Compound	Symmetry	System	Method	Remark	Theoretical band gap [eV]	measured
hafnium niobium vanadium germanide Hf4NbVGe4	P4/m	-	optB88-vdW	-	0.0	-
ZnGeO$_3$(100) surface	Pnma	5.1 Å thick film	HSE12s	-	3.5	-
CdHg4S2Se3	Imm2	(010) surface, 8.5 Å film	HSE06	-	1.5	-
TaNiGe(001) surface	Pnma	14.2 Å thick film	TM	-	0.0	-
Ca$_2$Pd$_2$TeSeO$_{12}$	C2	-	HISS	-	4.5	-
BaSrCuAsO	Pm	-	AM05	-	0.5	-
Pd3Sb2	Ibam	(010) surface, 21.7 Å film	HSE06	-	0.0	-
Na$_2$SrO$_2$(11$\bar{2}$0) surface	P$\bar{3}$m1	11.2 Å thick film	LDA	-	2.0	-
Zr$_4$MnRh$_3$(110) surface	P4/mmm	4.6 Å thick film	r²SCAN+rVV10	-	0.0	-
Eu$_2$PI(11$\bar{2}$0) surface	R$\bar{3}$m	4.3 Å thick film	HISS	-	2.0	-
IrInO4	P21/c	-	HSE06	doubtful	0.3	-
Au$_5$Cu$_4$Ge(101) surface	P4/mmm	6.1 Å thick film	HSE06	-	0.0	-
TiCu3O4	Cm	(010) surface, 7.3 Å film	HSE06	-	0.0	bulk TiCu3O4 (phase not stated): optical gap = 2.15 eV (powder, Tauc plot with exponent 1/2, UV-Vis DRS Tauc plot)
Pt$_6$Cu$_5$As(001) surface	Immm	5.9 Å thick film	BEEF-vdW	-	0.0	-
NaSr$_2$Pb$_2$B$_3$N$_6$	Fmmm	-	HISS	-	1.6	-
Ti$_3$CuZn$_2$(110) surface	P4/mmm	3.9 Å thick film	HSE06	-	0.0	-
Mg$_3$Sc$_3$Pd$_2$Au(10$\bar{1}$0) surface	P$\bar{6}$2m	12.4 Å thick film	HSE12	-	0.0	-
SnGeBi2Se5	Cm	-	HISS+SOC	-	0.3	-
Ba$_2$AuSi(11$\bar{2}$0) surface	R3m	6.7 Å thick film	r²SCAN+SOC	-	0.0	-
Co$_3$AgCu$_3$	R3m	-	r²SCAN	-	0.0	-
CdGa2HfO6	P-3m1	(11-20) surface, 6.8 Å film	HISS	-	4.1	-
CaNi$_4$Si$_2$(001) surface	P4$_2$/mnm	7.2 Å thick film	GGA-PBEsol	-	0.0	-
Ba$_2$AuSe(001) surface	Pmmn	9.4 Å thick film	HSEsol	-	0.0	-
BaCu$_2$O$_2$	I4$_1$/amd	-	HSE06	-	2.7	-
MnFe$_2$Pt$_8$	C2/m	-	LDA	-	0.0	-
Sr$_2$Bi$_2$O$_2$Se$_3$(010) surface	C2/m	4.1 Å thick film	rev-vdW-DF2	-	2.2	-
Cd4S3Te	Cm	(010) surface, 8.5 Å film	vdW-DF3-opt1	-	1.5	-
Cr$_4$AlTe$_8$	F$\bar{4}$3m	-	GGA-PBEsol	-	0.0	-
TbTlSe$_2$(11$\bar{2}$0) surface	R$\bar{3}$m	6.2 Å thick film	HSE06	-	1.3	-
NaSe(11$\bar{2}$0) surface	P6$_3$/mmc	9.3 Å thick film	r²SCAN	-	1.1	-
Ti$_2$Al	Pnma	-	HSE06	-	0.0	-
Ga3AlN4	R3m	(11-20) surface, 7.9 Å film	HSE06	-	2.9	Ga3AlN4 (alloy, P63mc): band gap = 3.95 eV (film, 106 nm, 300 K, spectroscopic ellipsometry)